First-principles data

According to DFT-PBEsol, the Ta-Mo-Fe compound TaMoFe4 (space group P-3m1, no. 164) (remark: doubtful) has a volume per atom of 12 A^3/atom.
According to EAM (force field), the Ti-Co-Cu compound Ti4CoCu (space group P4/mmm, no. 123) (-1% biaxial strain in the (110) plane) (remark: doubtful: it relaxed to a cell whose proportions differ from the given one's by over 8%) has a volume per atom of 15 A^3/atom.
At the PET-OMat-S (machine-learned potential) level, the Co-Zn compound CoZn8 (space group P-62m, no. 189) shows a volume per atom of 14 A^3/atom.
At the GAM level, niobium phosphide (Nb4P5) (space group I4/m, no. 87) (-0.5% biaxial strain in the (001) plane) shows a volume per atom of 16 A^3/atom.
Experimentally, unstrained RuGa (Pm-3m) has a volume of 13.64 Å³/atom (diffraction). At the DFT-r2SCAN level, B2 RuGa (space group Pm-3m, no. 221) (+0.75% biaxial strain in the (001) plane) shows a volume per atom of 14 A^3/atom.
According to MACE-MPA-0 (machine-learned potential), the Ta-Cu-Ag-Al compound TaCuAgAl (space group F-43m, no. 216) has a volume per atom of 15 A^3/atom.
According to DFT-PBEsol, Ti2Ru4Ni2Al3Si (space group I4mm) has a volume per atom of 13 A^3/atom.
At the BEEF-vdW level, magnesium scandium oxide (Mg2Sc6O) (space group Fm-3m, no. 225) (-2.4% biaxial strain in the (001) plane) shows a volume per atom of 20 A^3/atom.